Computed values

When Mg₂CdZn₃O₆ [#156] (biaxial ε∥ = +2%, (0001) plane) is calculated with DFT-PBE, the strain normal to the (0001) plane is -2.037 %.
We ran AM05 on Fe₃Ni₃AlSb [#38] (biaxial ε∥ = +1.5%, (001) plane) and found that its calculated band gap is 0.00 eV.
When Ba₂ZrPbO₆ [#225] is calculated with revTPSS (remark: doubtful), the hole mass (harmonic mean over directions) is 1.214 m_e.
We ran DFT-r2SCAN on NbZr₃O₈ [#139] (at a pressure of 3 GPa) and found that its volume is 10.7 Å³/atom.
When Zn₄S₃Se [#156] (biaxial ε∥ = +1.5%, (112̄0) plane) is calculated with DFT-PBEsol (remark: without LO-TO splitting), the highest zone-center phonon frequency is 325 cm-1.
When Mo₄SeTe₇ [#156] is calculated with rVV10, the shear modulus (Hill average) is 26.91 GPa, the Young's modulus (Hill average) is 66.32 GPa, the elastic constant C11 is 118.4 GPa, the elastic constant C12 is 31.79 GPa and the elastic constant C13 is 14.36 GPa.
We ran DFT (LDA) on Mn3FeNi12 [P4/mmm] (+4.5% biaxial strain in the (001) plane) and found that its lattice constant a is 3.610 Å, its lattice constant c is 13.07 Å, its density is 9.018 g/cm³, its mean distance to the nearest neighbour is 2.429 Å, its shortest distance from Mn to its first shell of neighbours is 2.431 Å and its longest distance from Mn to its first shell of neighbours is 2.552 Å.
We ran DFT-r2SCAN on Hf₃SnO₈ [#123] and found that its volume is 10.8 Å³/atom.
When BAlP₂ [#160] is calculated with vdW-DF-C09 (remark: doubtful: it includes the strain energy of another functional's geometry), the formation energy is -0.21 eV/atom.
We ran DFT-PBE on Co₂CuAl₂ [#166] (biaxial ε∥ = -2.4%, (0001) plane) (remark: doubtful) and found that its shortest distance from Co to its first shell of neighbours is 2.464 Å and its strain normal to the (0001) plane is 1.616 %.
When Co₂HfSi₂ [#139] (+1.6% [001] uniaxial strain) is calculated with DFT-PBEsol, the lowest optical phonon at the zone centre (negative if imaginary) is 140.7 cm⁻¹.
We ran HSEsol on a sheet of ZrTiSe4 (+2% biaxial strain in its plane) and found that its calculated smallest direct gap is 0.573 eV.
When a two-dimensional crystal of MoSTe (biaxial strain ε∥ = +1%) is calculated with DFT-PBE, the energy relative to the unstrained cell is 2.337 meV/atom and the mean in-plane stress, positive in tension is 1.236 N/m.
When CoNiSi2 [Pmc21] (-0.8% biaxial strain in the (001) plane) is calculated with PET-OMat-S (machine-learned potential), the energy relative to the unstrained cell is 1.269 meV/atom and the mean in-plane stress, positive in tension is -2.179 GPa.
We ran DFT (LDA) on β-tin Ge (remark: without LO-TO splitting) and found that its highest zone-center phonon frequency is 178 cm-1. Experimentally, Ge (diamond, Fd-3m) has a highest zone-centre phonon of 300.7 cm⁻¹ (single crystal, 298 K, Raman scattering).
When AlB₂N₃ [#194] is calculated with PBE+D3(BJ), the calculated smallest direct gap is 2.387 eV.
When PdSnSb₂ [#160] is calculated with PET-OMat-S (machine-learned potential), the lowest optical phonon at the zone centre (negative if imaginary) is 26.36 cm⁻¹.
When Ru₂CoNiAl₄ [#166] is calculated with SevenNet-0 (machine-learned potential), the elastic constant C44 is 42.21 GPa.
When CrFePtNi [#25] is calculated with rSCAN, the calculated band gap is 0.00 eV.
When YSc₂InN₄ [#25] ((001) in-plane biaxial strain of +2.4%, no out-of-plane cell relaxation) is calculated with HSEsol, the calculated band gap is 1.75 eV.
When Co₂Cu [#140] (at a pressure of 3 GPa) is calculated with DFT-PBE, the change in volume is -1.770 %.
We ran DFT-PBEsol on MnZnTe₂ [#166] (+2.4% uniaxial deformation along [0001], cell otherwise fixed) and found that its net magnetic moment is 0.95 μB/atom.
We ran DFT (LDA) on cubic perovskite AgMgF₃ and found that its bulk modulus is 116 GPa.
When MgZnO₂ [#187] (+0.8% [0001] uniaxial strain) is calculated with DFT-PBEsol, the calculated smallest direct gap is 1.892 eV. Experimentally, MgZnO2 (alloy, P63mc) has a band gap of 4.5 eV (film).
We ran DFT-r2SCAN on TaMoO₄ [#14] (remark: doubtful: it includes the strain energy of another functional's geometry) and found that its formation energy is -2.43 eV/atom.
When Ba₃Mg₂CdB₃O₉F₃ [#146] is calculated with DFT-PBE, the hole mass (harmonic mean over directions) is 2.785 m_e.
When hexagonal NiTe is calculated with MACE-MPA-0 (machine-learned potential) (remark: without LO-TO splitting), the highest zone-center phonon frequency is 195 cm-1.
When MgScYO4 [Aem2] (at 12 GPa) is calculated with DFT-PBEsol, the calculated smallest direct gap is 3.579 eV.
When MgNiFe₄O₈ [#160] (under +3.38% shear between [112̄0] and [0001]) is calculated with DFT-PBE (remark: doubtful), the net magnetic moment is 0.84 μB/atom. In experiments on MgNiFe4O8 (alloy, Fd-3m), the saturation moment per atom is 0.2132 μB (nanostructure, 5 K, SQUID saturation magnetization).
When alpha-Zr [#194] is calculated with DFT-PBEsol, the volume is 22.5 Å³/atom. Experiment gives Zr (P63/mmc) a volume of 23.28 Å³/atom (diffraction).
We ran DFT-PBE on CoCuAl₂ [#123] (+0.75% [100] uniaxial strain) and found that its density of states within about 0.2 eV of the Fermi level is 0.358 states/eV per atom, its mean Fermi velocity is 6.048 10⁵ m/s, its spin polarisation near the Fermi level is 1.14 %, its largest spin moment on one atom is 0.537 μB, its energy relative to the unstrained cell is 0.264 meV/atom and its uniaxial stress, positive in tension is 0.947 GPa.
We ran MACE-MPA-0 (machine-learned potential) on BaSrRu₂O₆ [#38] (+1% [001] uniaxial strain) and found that its energy relative to the unstrained cell is 0.578 meV/atom and its uniaxial stress, positive in tension is 1.412 GPa.